DFT results

Q: What does HSE06 hybrid DFT give for SnCaS2 [#227]?
A: The theoretical bandgap energy is 2.31 eV.

Q: What does HSE06 hybrid DFT give for anhydrous phase B (Mg14Si5O24)?
A: The theoretical bandgap energy is 6.77 eV.

Task: estimate the HSE06 hybrid DFT result for Ga2V7O6 [#12] (on the lattice of Ti7Ga2O6).
Answer: theoretical bandgap energy 0.00 eV

Q: What does HSE06 hybrid DFT give for PbV2 [#139]?
A: The theoretical bandgap energy is 0.00 eV.

Task: estimate the HSE06 hybrid DFT result for In6Zr [#225].
Answer: theoretical bandgap energy 0.00 eV

Task: estimate the GW (G0W0 from HSE06) result for C6H10O3 [#145] (at 2 GPa).
Answer: theoretical bandgap energy 8.45 eV

Q: What does DFT (PBEsol) give for CaPtGa6 [P4/mmm] (+1% biaxial strain in the (001) plane)?
A: The theoretical bandgap energy is 0.00 eV.

Q: What does HSE06 hybrid DFT give for Sc2Te3 [#70] (+1.5% biaxial strain in the (100) plane, other dimensions held)?
A: The theoretical bandgap energy is 0.80 eV.

Q: What does r2SCAN meta-GGA give for CuCoRu2W4 [#38] (+1% uniaxial strain along [001])?
A: The theoretical bandgap energy is 0.00 eV.

Q: What does DFT-LDA give for Zn3SiSe2F6 [P-3m1] (on the lattice of Zn3SiS2F6)?
A: The theoretical bandgap energy is 2.97 eV.

Task: estimate the HSE06 hybrid DFT result for ordered Cd0.25Hg0.5Zn0.25Te [#160].
Answer: theoretical bandgap energy 0.00 eV

Task: estimate the AM05 result for AgZr2Hf [#123] (+2% biaxial strain in the (110) plane, other dimensions held).
Answer: theoretical bandgap energy 0.00 eV

Q: What does M06-SX give for Al4CuIr3 [#10]?
A: The theoretical bandgap energy is 0.00 eV.

Task: estimate the HISS result for Nb5S2 [#139].
Answer: theoretical bandgap energy 0.00 eV

Task: estimate the HSE06 hybrid DFT result for SnMg7 [#225] (+3% biaxial strain in the (001) plane, other dimensions held).
Answer: theoretical bandgap energy 0.00 eV

Task: estimate the B3LYP+SOC result for CdBa4O5 [#87] (on the lattice of Ba4SrO5).
Answer: theoretical bandgap energy 3.60 eV

Task: estimate the HSE06 hybrid DFT result for ordered Nb2W2.5Mo0.5 [#123].
Answer: theoretical bandgap energy 0.00 eV

Task: estimate the optB88-vdW result for C6H7N3O3 [P21/c] (-0.8% biaxial strain in the (001) plane).
Answer: theoretical bandgap energy 3.08 eV

Task: estimate the DFT (PBEsol) result for D019 InNi3 (spins ferromagnetic).
Answer: theoretical bandgap energy 0.00 eV
As measured, InNi3 (P63/mmc) has a band gap of 0 eV (a metal, no gap).

Task: estimate the HSE06 hybrid DFT result for InAl3P4 [Fmmm] (on the lattice of InAl3As4).
Answer: theoretical bandgap energy 0.00 eV

Task: estimate the HSE06 hybrid DFT result for CdAg2SiS3Te [#1].
Answer: theoretical bandgap energy 2.15 eV

Q: What does DD-RSH-CAM give for MnNa3O4 [#121]?
A: The theoretical bandgap energy is 5.87 eV.

Q: What does PBEsol+SOC give for TiMnIrCu [P42/mmc]?
A: The theoretical bandgap energy is 0.00 eV.

Task: estimate the HSE06 hybrid DFT result for Fe9O10 [#2] (remark: not the ground state; doubtful).
Answer: theoretical bandgap energy 0.76 eV